First-principles data

Q: What does r2SCAN+U give for monoclinic Sr4Fe4O11 [C2/m]?
A: The ΔE vs. competing phases is 23 meV atom⁻¹.

Task: estimate the PBE+U+D3 result for trigonal NiRe2O8 [P-3m1].
Answer: ε∞ 3.08, frequency of the lowest-lying optic mode at the zone centre -14 cm-1 and maximum phonon frequency ω_max at Γ (with NAC) 1022 cm-1

Task: estimate the r2SCAN+U result for CaNiTi2O6 [R3].
Answer: ΔE vs. competing phases 29 meV atom⁻¹

Q: What does DFT-PBE give for ReTcB4 [Pmmn] (compare: mixture)?
A: The DFT-PBE atomic volume is 9.10 A^3/atom and the formation energy ΔEf at the Perdew–Burke–Ernzerhof level is -0.444 eV/atom.

Q: What does r2SCAN+D4 give for GaF3 [R-3]?
A: The average volume per atom is 12.7 A^3/atom.
When GaF3 (R-3c) is measured, the volume is 11.77 Å³/atom (293 K, diffraction).

Q: What does DFT-r2SCAN give for hexagonal CuBeInS3 [P6_1]?
A: The total magnetic moment per atom is 0.00 Bohr magnetons per atom.

Q: What does DFT-PBE give for MnBe3 [Cmmm]?
A: The largest site-resolved magnetic moment is 0.56 μB, the saturation magnetization is 0.00 T, the absolute spin polarisation at the Fermi level is 0.0 % and the energy gain of the FM state over the most stable alternative spin configuration is -112 meV per magnetic atom.

Task: estimate the r2SCAN+U result for rhombohedral Sr2MnMoO6 [R-3].
Answer: calculated minimum direct energy gap 1.31 eV

Task: estimate the r2SCAN+U result for triclinic Na2Co3F12 [P1].
Answer: average volume per atom 12.4 A^3/atom

Task: estimate the DFT-r2SCAN result for orthorhombic Mg3Ni5Ga2H3 [Amm2].
Answer: total magnetic moment per atom 0.00 Bohr magnetons per atom

Q: What does DFT-r2SCAN give for Sr2FeSbO6 [I4/m]?
A: The total magnetic moment per atom is 0.00 Bohr magnetons per atom.

Task: estimate the DFT-r2SCAN result for triclinic BeV2O6 [P-1].
Answer: ρ_calc 1.77 g/cm^3, ΔE vs. competing phases 5 meV atom⁻¹ and atomisation energy per atom 5.91 eV/atom

Task: estimate the r2SCAN+U result for cubic K2GdUO6 [Fm-3m].
Answer: average volume per atom 16.1 A^3/atom

Q: What does DFT-r2SCAN give for hexagonal Mg5Ag [P6_322]?
A: The total magnetic moment per atom is 0.00 Bohr magnetons per atom.

Q: What does r2SCAN+rVV10 give for cubic Cs2HgNiCl6 [Fm-3m]?
A: The average volume per atom is 26.2 A^3/atom.

Q: What does DFT-r2SCAN give for rhombohedral UV2N2 [R-3m]?
A: The average volume per atom is 11.9 A^3/atom.

Q: What does HSE06+D3 give for tetragonal Sr2NbMoO6 [I4/m]?
A: The largest site-resolved magnetic moment is 1.48 μB, the saturation magnetization is 0.00 T and the energy gain of the FM state over the most stable alternative spin configuration is -107 meV per magnetic atom.

Task: estimate the r2SCAN+rVV10 result for trigonal Ca2LaPTe2 [P-3m1].
Answer: total magnetic moment per atom 0.00 Bohr magnetons per atom

Q: What does DFT-PBE give for K2B3O4F(BF4)2 [P1]?
A: The total magnetic moment per atom is 0.00 Bohr magnetons per atom.

Task: estimate the r2SCAN+rVV10 result for SrAl2Se4 [I422].
Answer: E_f -1.45 eV/atom

Task: estimate the r2SCAN+U+rVV10 result for orthorhombic MnNbBr6 [Pnnm].
Answer: E_f -1.09 eV/atom

Task: estimate the DFT-r2SCAN result for rhombohedral CaCu4As2 [R-3m].
Answer: compression modulus 90 GPa

Q: What does DFT-PBE give for orthorhombic Ru2As [Pnma] (compare: mixture)?
A: The DFT-PBE atomic volume is 14.18 A^3/atom and the formation energy ΔEf at the Perdew–Burke–Ernzerhof level is -0.057 eV/atom.

Task: estimate the r2SCAN+rVV10 result for cubic Bi2O3 [P2_13].
Answer: total magnetic moment per atom 0.00 Bohr magnetons per atom